formula & symmetry & case & experimental value & theory & remark & result \\
\hline
ordered Si0.5Sn0.5 & Pmma, no. 51 & - & - & mBJ & - & calculated direct gap Eg,dir 0.185 eV \\
BaO12Sn4Sr3 & P4/mmm, no. 123 & - & - & r2SCAN & - & calculated direct gap Eg,dir 2.765 eV \\
chalcopyrite silver indium selenide & - & - & band gap 1.24 eV (chalcopyrite, direct) & HSE06 & - & calculated direct gap Eg,dir 0.945 eV \\
phosphorus pentafluoride & P63/mmc, no. 194 & at 1.5 GPa & - & revM11 & - & calculated direct gap Eg,dir 15.94 eV \\
monochlorosilane & Cmc21, no. 36 & at 4 GPa & - & LDA (VWN) & - & calculated direct gap Eg,dir 4.837 eV \\
BiMg2P3Si2 & C2, no. 5 & - & - & DD-r²SCANH & - & calculated direct gap Eg,dir 1.583 eV \\
trirutile-type Bi2MgO6 & - & +1% uniaxial strain along [001] & unstrained Bi2MgO6 (trirutile, P42/mnm): band gap 1.66 eV (powder, UV-Vis diffuse reflectance) & HSE06 & - & calculated direct gap Eg,dir 0.973 eV \\
CdMg2S2Se & R3m & at 2 GPa & - & HSE06 & - & calculated direct gap Eg,dir 2.642 eV \\
AtH2Na3 & I4/mmm, no. 139 & +2% biaxial strain in the (001) plane & - & HSE06 & - & calculated direct gap Eg,dir 4.361 eV \\
ruthenium diselenide & Pnnm, no. 58 & - & - & HSE03 & - & calculated direct gap Eg,dir 1.954 eV \\
Al2BSb3 & I-4m2 & - & - & B3LYP & - & calculated direct gap Eg,dir 1.345 eV \\
Ba3O9Sc4 & R-3, no. 148 & - & - & r2SCAN & - & calculated direct gap Eg,dir 4.227 eV \\
NaGaSe2 & R-3m & - & - & MS2 & - & calculated direct gap Eg,dir 1.189 eV \\
KLiO & P4/nmm, no. 129 & - & - & WC & - & calculated direct gap Eg,dir 3.390 eV \\
TlNO3 & R3m & - & - & PBEsol & - & calculated direct gap Eg,dir 2.980 eV \\
K2HfI6 & R-3 & - & - & GW (G0W0 from PBEsol) & - & calculated direct gap Eg,dir 3.906 eV \\
tin dioxide & P21, no. 4 & - & SnO2 (P42/mnm): band gap 3.62 eV (300 K) & r²SCAN+SOC & - & calculated direct gap Eg,dir 2.800 eV \\
AuGaSe2 & P42/m, no. 84 & - & - & LDA & doubtful: it relaxed to a cell whose proportions differ from the given one's by over 8% & calculated direct gap Eg,dir 2.360 eV \\
Hg2Pb2S3Se & R-3m, no. 166 & - & - & HSE06 & doubtful & calculated direct gap Eg,dir 1.049 eV \\
N8Sc5Y3 & R-3m, no. 166 & - & - & r²SCAN0 & - & calculated direct gap Eg,dir 2.724 eV \\
Cl2I4Rb2Zr & C2/m, no. 12 & +1.5% biaxial strain in the (001) plane & - & HSE06 & - & calculated direct gap Eg,dir 3.025 eV; total energy per atom referenced to zero strain 1.022 meV per atom; half-trace of the in-plane stress tensor (compression negative) 0.265 GPa \\
cesium magnesium bromide & P63/mmc, no. 194 & - & - & HSE06 & - & calculated direct gap Eg,dir 5.329 eV \\
BiIZn & Cmcm, no. 63 & - & - & HSE06+D3(BJ) & - & calculated direct gap Eg,dir 0.533 eV; harmonic mean of the directional hole effective masses 0.155 m_e \\
chalcostibite copper antimony disulfide & - & - & smallest direct gap 1.6 eV (300 K, optical absorption) & DD-r²SCANH & - & calculated direct gap Eg,dir 1.470 eV \\